First-principles data

crystal & symmetry & system & observed & theory & remark & result \\
\hline
Al3PAs2 & Imm2 & +1.5% biaxial strain in the (001) plane & - & PBEsol & - & V/N 22.4 Å³ per atom \\
CoGeSi & P21/m & - & - & r2SCAN & - & V/N 13.4 Å³ per atom \\
AuAlS2 & I-42d & - & - & DD-r²SCANH & - & calculated energy band gap 2.19 eV \\
Heusler TiCo2Al & Fm-3m & (001)-plane biaxial strain: +2.4% & - & PBEsol+DMFT & - & largest paramagnetic-state d-shell local moment at long times 0.365 Bohr magnetons; maximum equal-time d-shell moment 1.583 Bohr magnetons; quasiparticle mass enhancement 1.724 \\
Sr-Ag-Bi compound SrAgBi & P63mc & - & - & PBEsol & - & formation energy from the elements -0.63 eV/atom \\
rutile SnO2 & P42/mnm & at 5 GPa & SnO2 (rutile, P42/mnm) at ambient pressure: highest zone-centre phonon = 777 cm⁻¹ (single crystal, B2g mode) & PBEsol & without LO-TO splitting & maximum zone-center phonon frequency (no LO-TO splitting) 764 cm⁻¹ \\
Hf-Au-Ag compound HfAuAg & I4mm & - & - & HSE06 & doubtful: it includes the strain energy of another functional's geometry & formation energy from the elements -0.29 eV/atom \\
V-Al compound V3Al & P4/mmm & - & - & MACE-MPA-0 (machine-learned potential) & - & lowest optical phonon frequency at Γ (imaginary shown as negative) 141.1 cm⁻¹ \\
Na2CuAs (sodium copper arsenide) & Cmcm & uniaxial strain ε = +1% along [001] & - & SevenNet-l3i5 (machine-learned potential) & - & V/N 21.4 Å³ per atom \\
Sc-Cu-Au compound Sc10CuAu & I4/mmm & - & - & PBEsol & doubtful: two programs disagree under PBEsol & net magnetic moment μ 0.22 μB per atom \\
Cu2CdSnSSe3 & Cm & uniaxial strain ε = +3% along [010] & - & r2SCAN & - & E_strain 4.468 meV atom⁻¹; tension-positive uniaxial stress 2.004 GPa \\
L12 CrPd3 & Pm-3m & - & - & HSEsol & not the ground state & lowest optical phonon frequency at Γ (imaginary shown as negative) 140.4 cm⁻¹ \\
CuInAlGa3O8 & R3m & - & - & r2SCAN & - & near-Fermi-level density of states (DOS, window half-width ≈ 0.4 eV) 0.399 states/eV per atom; highest zone-center phonon frequency of the computed cell 742.1 cm⁻¹; enthalpy of mixing ΔH_mix from the F-43m end members CuInAl4O8 and CuInGa4O8 2.529 meV atom⁻¹ \\
CuNCO & Cmcm & - & - & r²SCAN+D3(BJ) & doubtful & V/N 12.6 Å³ per atom \\
Mo3Se4Te2 & P-3m1 & - & - & vdW-DF2 & - & formation energy from the elements -0.22 eV/atom \\
NbAsS & Immm & - & - & rev-vdW-DF2 & - & V/N 17.9 Å³ per atom \\
W4PdSi5 & P4/mmm & - & - & PBEsol & - & formation energy from the elements -0.07 eV/atom \\
Ca-La-Au-Cu compound CaLaAuCu & P3m1 & same cell size and shape as CaLaIrCu & - & PBEsol & - & calculated energy band gap 0.00 eV \\
palladium diphosphide (PdP2) & C2/c & uniaxial strain ε = -1.6% along [001] & - & GW (G0W0 from r²SCAN) & - & calculated min. direct gap 1.023 eV \\
W2SnS3Se3 & Cm & -0.8% biaxial strain in the (001) plane & - & rVV10 & - & lowest optical phonon frequency at Γ (imaginary shown as negative) 43.51 cm⁻¹ \\
iron(II) oxide (FeO) & Cmcm & - & FeO (Fm-3m): ordered moment = 4.03 μB (for Fe, for the composition Fe₀.₉₉O, at 8 K, by neutron diffraction, on a powder) & PBEsol+SOC & - & near-Fermi-level density of states (DOS, window half-width ≈ 0.4 eV) 0.716 states/eV per atom; maximum site-projected spin moment 3.320 Bohr magnetons; largest single-atom μ_orb (magnitude) 0.064 Bohr magnetons \\
WSi (tungsten silicide) & P213 & - & - & HSE06 & without LO-TO splitting & maximum zone-center phonon frequency (no LO-TO splitting) 449 cm⁻¹ \\
ZrPt2S5Se & Cm & - & - & rVV10 & - & V/N 21.9 Å³ per atom \\
Au-Sn-In compound AuSn2In & P4/mmm & - & - & LDA & without LO-TO splitting & maximum zone-center phonon frequency (no LO-TO splitting) 137 cm⁻¹ \\